DFT results

vacancy-ordered double perovskite PtRb₂Cl₆, in the Cs₂PtCl₆ lattice by r2SCAN → Voigt–Reuss–Hill shear modulus 5.54 GPa, Young's modulus (Voigt–Reuss–Hill average) 13.24 GPa, second-order elastic constant C11 14.08 GPa, second-order elastic constant C12 3.79 GPa, second-order elastic constant C44 5.82 GPa
trigonal GaBaGeH [P3m1, no. 156] by PET-OMAD-S (machine-learned potential) → Voigt–Reuss–Hill shear modulus 30.56 GPa, Young's modulus (Voigt–Reuss–Hill average) 74.92 GPa, second-order elastic constant C11 104.5 GPa, second-order elastic constant C12 28.19 GPa, second-order elastic constant C13 26.23 GPa, second-order elastic constant C33 56.67 GPa
cubic ordered Ta₀.₂₅Nb₀.₇₅C [Pm3̄m, no. 221] by PET-OMAD-S (machine-learned potential) → Voigt–Reuss–Hill shear modulus 137.8 GPa, Young's modulus (Voigt–Reuss–Hill average) 354.8 GPa, highest Γ-point phonon frequency of the simulation cell 590.1 cm⁻¹, energy relative to the composition-weighted average of TaC and NbC in their Fm3̄m forms -3.333 meV atom⁻¹, Poisson's ratio (Hill) 0.287, longitudinal wave speed cL in a polycrystal 6.944 km/s
cubic NaI [Fm3̄m, no. 225] by LDA → Voigt–Reuss–Hill shear modulus 10.73 GPa, Young's modulus (Voigt–Reuss–Hill average) 27.48 GPa, second-order elastic constant C11 44.73 GPa, second-order elastic constant C12 8.87 GPa, second-order elastic constant C44 7.51 GPa, Poisson's ratio (Hill) 0.280; vs expt.: shear modulus = 8.4 GPa, Young's modulus = 22 GPa, C11 = 30.07 GPa (300 K), C12 = 9 GPa (cubic, single crystal, 298 K), C44 = 7.4 GPa (NaCl structure, single crystal, 298 K, adiabatic, ultrasonic), Poisson's ratio = 0.27 (cubic, 293 K, polycrystal average from single-crystal data)
Ta [Im-3m] by PET-OMAD-S (machine-learned potential) → Voigt–Reuss–Hill shear modulus 25.75 GPa, Young's modulus (Voigt–Reuss–Hill average) 73.69 GPa, second-order elastic constant C11 205.3 GPa, second-order elastic constant C12 163.4 GPa, second-order elastic constant C44 29.54 GPa, Poisson's ratio (Hill) 0.431; vs expt.: shear modulus = 69 GPa (0 K), Young's modulus = 185 GPa (bcc), C11 = 260.9 GPa (single crystal, 300 K, adiabatic), C12 = 160.98 GPa (bcc, single crystal, 298 K, adiabatic), C44 = 82 GPa (single crystal, 300 K), Poisson's ratio = 0.35 (body-centered cubic)
fcc Ca [Fm3̄m, no. 225], under 1.5 GPa by PET-OMAD-S (machine-learned potential) → Voigt–Reuss–Hill shear modulus 9.17 GPa, Young's modulus (Voigt–Reuss–Hill average) 24.13 GPa, second-order elastic constant C11 26.41 GPa, second-order elastic constant C12 19.38 GPa, second-order elastic constant C44 17.05 GPa, Poisson's ratio (Hill) 0.315; vs expt.: Ca (Fm-3m) at ambient pressure: shear modulus = 7.38 GPa, C11 = 27.8 GPa (inelastic neutron scattering), C12 = 18 GPa, C44 = 14 GPa (single crystal), Poisson's ratio = 0.31 (348 K); Ca (fcc, Fm-3m) at ambient pressure: Young's modulus = 20 GPa
rocksalt BaSe [Fm3̄m, no. 225] by LDA → Voigt–Reuss–Hill shear modulus 24.30 GPa, Young's modulus (Voigt–Reuss–Hill average) 61.65 GPa, second-order elastic constant C11 104.9 GPa, second-order elastic constant C12 14.16 GPa, second-order elastic constant C44 15.57 GPa, Poisson's ratio (Hill) 0.269
tetragonal Al₂RuCo [P4/mmm, no. 123], SL with (m, n) = (1, 1) by PET-OMat-S (machine-learned potential) → Voigt–Reuss–Hill shear modulus 102.1 GPa, Young's modulus (Voigt–Reuss–Hill average) 257.6 GPa, Poisson's ratio (Hill) 0.262, longitudinal wave speed cL in a polycrystal 6.715 km/s, aggregate shear-wave velocity VS 3.813 km/s, θD^el 541.6 K
LiGaSi [F-43m] by PET-OMAD-S (machine-learned potential) → Voigt–Reuss–Hill shear modulus 41.59 GPa, Young's modulus (Voigt–Reuss–Hill average) 101.8 GPa, second-order elastic constant C11 108.2 GPa, second-order elastic constant C12 37.81 GPa, second-order elastic constant C44 46.51 GPa, Poisson's ratio (Hill) 0.223
B3 ZnO by PBEsol → Voigt–Reuss–Hill shear modulus 38.86 GPa, Young's modulus (Voigt–Reuss–Hill average) 107.1 GPa, second-order elastic constant C11 171.9 GPa, second-order elastic constant C12 134.4 GPa, second-order elastic constant C44 63.00 GPa; vs expt.: ZnO (P63mc): Young's modulus = 123 GPa (298 K, isotropic average from single-crystal elastic constants); ZnO (wurtzite, P63mc): shear modulus = 45 GPa
Li2RhIn [F-43m] by PET-OMAD-S (machine-learned potential) → Voigt–Reuss–Hill shear modulus 25.35 GPa, Young's modulus (Voigt–Reuss–Hill average) 68.67 GPa, second-order elastic constant C11 92.00 GPa, second-order elastic constant C12 71.99 GPa, second-order elastic constant C44 46.33 GPa, Poisson's ratio (Hill) 0.354
hexagonal InN, under biaxial strain of +4.5% in the (0001) plane by PBEsol → Voigt–Reuss–Hill shear modulus 52.41 GPa, Young's modulus (Voigt–Reuss–Hill average) 134.2 GPa, second-order elastic constant C11 180.2 GPa, second-order elastic constant C12 67.96 GPa, second-order elastic constant C13 70.82 GPa, second-order elastic constant C33 143.1 GPa; vs expt.: InN (P63mc): C11 = 225 GPa (film, grazing-incidence inelastic x-ray scattering), C13 = 108 GPa (film, grazing-incidence inelastic x-ray scattering), C33 = 265 GPa (film, grazing-incidence inelastic x-ray scattering); unstrained InN (P63mc): C12 = 104 GPa (298 K)
zincblende AlP by PET-OMAD-S (machine-learned potential) → Voigt–Reuss–Hill shear modulus 42.91 GPa, Young's modulus (Voigt–Reuss–Hill average) 109.8 GPa, second-order elastic constant C11 121.2 GPa, second-order elastic constant C12 63.55 GPa, second-order elastic constant C44 56.04 GPa, highest Γ-point phonon frequency of the simulation cell 431.4 cm⁻¹
trigonal AlSc₂N₃ [P3m1, no. 156] by PBEsol → Voigt–Reuss–Hill shear modulus 52.05 GPa, Young's modulus (Voigt–Reuss–Hill average) 140.8 GPa, second-order elastic constant C11 254.1 GPa, second-order elastic constant C12 111.2 GPa, second-order elastic constant C13 100.2 GPa
W2Ge3 [I4/mmm] by PET-OMAD-S (machine-learned potential) → Voigt–Reuss–Hill shear modulus 81.56 GPa, Young's modulus (Voigt–Reuss–Hill average) 215.1 GPa, second-order elastic constant C11 306.0 GPa, second-order elastic constant C12 151.3 GPa, second-order elastic constant C13 129.7 GPa, second-order elastic constant C33 347.6 GPa
tetragonal ordered In₀.₅Ga₀.₅Te [P4/mmm, no. 123] by MACE-MPA-0 (machine-learned potential) → Voigt–Reuss–Hill shear modulus 19.07 GPa, Young's modulus (Voigt–Reuss–Hill average) 49.97 GPa, second-order elastic constant C11 67.18 GPa, second-order elastic constant C12 36.70 GPa, second-order elastic constant C13 26.15 GPa, second-order elastic constant C33 81.77 GPa